Calculations on tetragonal Be2AuGaSe4 (No. 121) with MACE-MPA-0+D3(BJ) (machine-learned potential) yield a formation enthalpy of -0.50 eV per atom.
With PET-MAD-S 1.6 (machine-learned potential), we obtain for Fr2CaCl4 (I4/mmm) (remark: without LO-TO splitting) a highest phonon wavenumber at q = 0 (without LO–TO splitting) of 262 1/cm.
Calculations on hexagonal Ti4Al3 (No. 191) (+1.5% [1-100]/[0001] shear strain) with HSE yield an average DOS within approximately ±0.2 eV of the Fermi level of 0.389 states/eV per atom, a ΔE vs. the undeformed cell of 1.172 meV atom⁻¹ and a σ_shear of 1.549 GPa.
Calculations on monoclinic GePbCSn (No. 9) (5 GPa) with GGA-PBEsol yield a lowest optical phonon frequency at Γ (imaginary shown as negative) of 43.98 1/cm.
With MS-PBEl, we obtain for orthorhombic LiBaSrCuO4 (No. 47) a formation enthalpy of -1.86 eV per atom.
Calculations on orthorhombic Au3Cu5 (No. 65) ((001) biaxial strain, ε = +1.2%) with EAM (force field) (remark: without LO-TO splitting) yield a highest phonon wavenumber at q = 0 (without LO–TO splitting) of 220 1/cm.
With HSE, we obtain for trigonal CdHgZn2Se4 (No. 156) a lowest optical phonon frequency at Γ (imaginary shown as negative) of 24.46 1/cm.
With GGA-PBEsol, we obtain for rhombohedral AgAlSe2 (silver aluminium diselenide) (No. 166) a volume per atom of 22.7 Å^3/atom. In experiments on AgAlSe2 (I-42d), the volume is 23.83 Å³/atom (diffraction).
With r²SCAN+rVV10, we obtain for tetragonal Ta2VNi (No. 123) an average DOS within approximately ±0.2 eV of the Fermi level of 1.006 states/eV per atom and a mean Fermi speed of 3.332 10⁵ m/s.
With r²SCAN, we obtain for Ga2Al2AsSb3 (R3m) a crystallographic density D_x of 4.757 g/cm^3, a mean nearest-neighbour distance of 2.586 angstrom, a unit-cell parameter a of 4.278 angstrom, a lattice parameter c of 41.86 angstrom and an average As-site bond length (4 nearest neighbors) of 2.549 angstrom.
With PET-OMat-S+D3(BJ) (machine-learned potential), we obtain for rhombohedral Ga2O3 (gallium sesquioxide) (No. 148) a volume per atom of 10.4 Å^3/atom. In experiments on Ga2O3 (C2/m), the volume is 10.44 Å³/atom (273 K, diffraction).
Calculations on tetragonal AlPtNiZn (No. 119) with GGA-PBEsol yield a formation enthalpy of -0.65 eV per atom.
With r²SCAN, we obtain for rhombohedral Mg2GaBiO6 (No. 146) (-4.5% biaxial (10-10) strain at constant perpendicular cell length) a ΔE vs. the undeformed cell of 58.01 meV atom⁻¹ and a half-trace of the in-plane stress tensor (compression negative) of -20.77 GPa.
With SevenNet-l3i5 (machine-learned potential), we obtain for orthorhombic KLi2F3 (No. 71) (remark: without LO-TO splitting) a highest phonon wavenumber at q = 0 (without LO–TO splitting) of 441 1/cm.
Calculations on trigonal Ga2C (No. 164) (in the Al2C lattice) with HSE yield an average DOS within approximately ±0.2 eV of the Fermi level of 0.222 states/eV per atom and a mean Fermi speed of 5.976 10⁵ m/s.
With r²SCAN+D3(BJ), we obtain for SbSeCl (C2/m) a volume per atom of 27.5 Å^3/atom.
With GGA-PBEsol, we obtain for orthorhombic CaZnAl (No. 74) an average DOS within approximately ±0.2 eV of the Fermi level of 0.440 states/eV per atom, an arithmetic mean of the Voigt and Reuss shear moduli of 41.90 GPa, an E_Hill of 101.0 GPa, a directionally averaged bare plasma frequency of 5.298 eV, a direction-averaged ρλ of 12.63 10⁻¹⁶ Ω m² and a ν (Hill average) of 0.206.
With optB86b-vdW, we obtain for tetragonal Ca2La4Sn2PN (No. 139) an average DOS within approximately ±0.2 eV of the Fermi level of 0.603 states/eV per atom.
Calculations on zinc-blende aluminum monophosphide ((110) biaxial strain, ε = -0.5%) with r²SCANh yield a theoretical band-gap energy of 2.34 eV. Measurements on unstrained AlP (F-43m) find a band gap of 2.45 eV (300 K).
Calculations on GaTaO4 (Cmmm) with LDA yield a theoretical band-gap energy of 1.97 eV. Experimentally, GaTaO4 (P2/c) has a band gap of 4.61 eV (powder, diffuse reflectance).
With GGA-PBEsol, we obtain for tetragonal LaRuRhAs2 (No. 119) (in the CaRuRhAs2 lattice) an average DOS within approximately ±0.2 eV of the Fermi level of 0.568 states/eV per atom, a directionally averaged bare plasma frequency of 3.837 eV, an in-plane Drude plasma frequency of 3.292 eV, a free-carrier plasma energy in the c direction of 4.743 eV, a direction-averaged ρλ of 14.50 10⁻¹⁶ Ω m² and a (ρλ)_ab of 16.91 10⁻¹⁶ Ω m².
Calculations on tetragonal ScHfZnIn (No. 99) with GGA-PBEsol yield an average DOS within approximately ±0.2 eV of the Fermi level of 0.728 states/eV per atom, a mean Fermi speed of 2.469 10⁵ m/s, an arithmetic mean of the Voigt and Reuss shear moduli of 38.59 GPa, an E_Hill of 102.0 GPa, a second-order elastic constant C11 of 136.3 GPa and a second-order elastic constant C12 of 59.50 GPa.
With GGA-PBEsol, we obtain for orthorhombic InBSb2 (No. 25) a crystallographic density D_x of 6.837 g/cm^3, a mean nearest-neighbour distance of 2.797 angstrom, a unit-cell parameter a of 5.359 angstrom, a lattice constant b of 5.394 angstrom, a lattice parameter c of 3.102 angstrom and an average B-site bond length (6 nearest neighbors) of 2.902 angstrom.
Calculations on trigonal CdHgMg4S6 (No. 156) with HSE yield a theoretical band-gap energy of 2.13 eV.
Calculations on orthorhombic Na2InGaH4 (No. 38) ([001] axis strained uniaxially by +2.4%) with GGA-PBEsol (remark: without LO-TO splitting) yield a highest phonon wavenumber at q = 0 (without LO–TO splitting) of 1610 1/cm.
Calculations on tetragonal BaCaW2O8 (No. 82) with GGA-PBEsol yield an arithmetic mean of the Voigt and Reuss shear moduli of 26.45 GPa, an E_Hill of 70.41 GPa, a max. Γ phonon freq. (computed cell) of 919.5 1/cm, an E_mix (ref. CaWO4 and BaWO4, both I41/a) of 32.63 meV atom⁻¹, a ν (Hill average) of 0.331 and a longitudinal sound velocity v_l (polycrystalline) of 4.058 km s⁻¹.
Calculations on spinel GeSi2N4 with mBEEF yield a volume per atom of 8.7 Å^3/atom.
Calculations on hexagonal Fr6Se2IBr (No. 187) ((0001) biaxial strain, ε = +1%) with GGA-PBEsol yield a ΔE vs. the undeformed cell of 0.436 meV atom⁻¹ and a half-trace of the in-plane stress tensor (compression negative) of 0.126 GPa.
Calculations on cubic Fe2Pd (No. 227) with HSE (remark: doubtful) yield a volume per atom of 13.4 Å^3/atom.
Calculations on trigonal Ti5S2Se6Te2 (No. 156) with vdW-DF3-opt2 yield a volume per atom of 22.0 Å^3/atom.
Calculations on orthorhombic Al2Ru (No. 47) with r²SCAN+D3(BJ)-ATM+SOC yield a volume per atom of 13.7 Å^3/atom.
With SevenNet-l3i5 (machine-learned potential), we obtain for orthorhombic RbKAgTiOF5 (No. 44) a lowest optical phonon frequency at Γ (imaginary shown as negative) of -66.59 1/cm.